Simulation summary

Formula  Symmetry  System  Theory  Remark  Highest zone-center phonon frequency [cm-1]  experiment
TaBSi2  P3m1  -  DFT (r2SCAN)  without LO-TO splitting  507  -
corundum-type rhodium(III) oxide  -  -  SevenNet-0+D3(BJ) (machine-learned potential)  without LO-TO splitting  517  -
CaPbSn2O6  P4mm  -  SevenNet-l3i5 (machine-learned potential)  without LO-TO splitting  677  -
Ag3NO4  P-43n  -  DFT (r2SCAN)  without LO-TO splitting  850  -
Sn3SiO8  R-3  -  DFT-PBE  without LO-TO splitting  674  -
C (carbon)  -  freestanding sheet, +1% in-plane uniaxial strain perpendicular to the shortest lattice vector  non-SCC DFTB+LJ (tight binding)  doubtful: the k-mesh, or the interpolation on it, may be too coarse; without LO-TO splitting  1737  -
Cu2InGaO4  P-3m1  -  DFT-PBE  without LO-TO splitting  698  -
Ti4ZrN5  Immm  -  PET-MAD-S 1.6 (machine-learned potential)  without LO-TO splitting  586  -
ScInBN3  C2/m  -  PET-OMat-S (machine-learned potential)  without LO-TO splitting  1772  -
Pb2SeS  P-4m2  -  MACE-MPA-0 (machine-learned potential)  without LO-TO splitting  195  -
ZnTiO3 (zinc metatitanate)  Pna21  (001) biaxial strain, ε_∥ = +3%, ε_⊥ = 0  rigid-ion Morse (force field)  doubtful; without LO-TO splitting  773  -
CdHgBr4  P-4m2  -  PBE+D3  without LO-TO splitting  195  -
ilmenite cadmium titanate  R-3  -  DFT-PBEsol  without LO-TO splitting  675  highest zone-centre phonon 694 cm⁻¹ (powder, Raman spectroscopy)
In2PAs  F-43m  -  GFN1-xTB (tight binding)  without LO-TO splitting  327  -
B2 YZn  Pm-3m  -  PET-MAD-S 1.6 (machine-learned potential)  without LO-TO splitting  142  -
Sc2YN3  Immm  at the lattice parameters of Sc2InN3  DFT-PBE  without LO-TO splitting  562  -
GeSe (germanium selenide)  -  freestanding sheet, under an in-plane biaxial strain of +1.5%  DFT-PBE  without LO-TO splitting  235  -
LiAg3Cl4  C2/m  -  DFT-PBE  without LO-TO splitting  239  -
Ge2BiSb3Se8  C222  -  PET-MAD-S 1.6 (machine-learned potential)  without LO-TO splitting  177  -
MgO (magnesium oxide)  P42/mnm  -  rigid-ion Morse (force field)  without LO-TO splitting  679  MgO (rocksalt, Fm-3m): highest zone-centre phonon 396 cm⁻¹ (single crystal, 300 K, infrared spectroscopic ellipsometry)
HfGeO4  R-3m  -  PET-OMat-S (machine-learned potential)  without LO-TO splitting  1018  -
Al3As2Sb  P3m1  -  PET-OMat-S (machine-learned potential)  without LO-TO splitting  366  -
Ba2LaTaO6  R-3  -  DFT (r2SCAN)  without LO-TO splitting  785  -
Ga3Al2As3Sb2  I-4m2  -  DFT-PBE  without LO-TO splitting  348  -
PtAgCuAl  Pmmm  -  MACE-MPA-0 (machine-learned potential)  without LO-TO splitting  242  -
BaAl2ZrO6  I-42m  -  SevenNet-0 (machine-learned potential)  without LO-TO splitting  681  -
Al3P2As  Imm2  -  DFT-PBE  without LO-TO splitting  424  -
GeSi5  I-4m2  (001) biaxial strain, ε_∥ = -2.25%, ε_⊥ = 0  DFT-PBE  without LO-TO splitting  511  -
rock-salt vanadium monoxide  -  -  PET-MAD-S 1.6 (machine-learned potential)  not the ground state; without LO-TO splitting  257  -
In3ClBr2  P-6m2  -  DFT-PBE  without LO-TO splitting  131  -
Ti2NbVSi8  C222  -  PET-MAD-S 1.6 (machine-learned potential)  without LO-TO splitting  434  -
wurtzite GaN  P63mc  -  GFN1-xTB (tight binding)  without LO-TO splitting  462  highest zone-centre phonon 692 cm⁻¹ (300 K, inelastic x-ray scattering)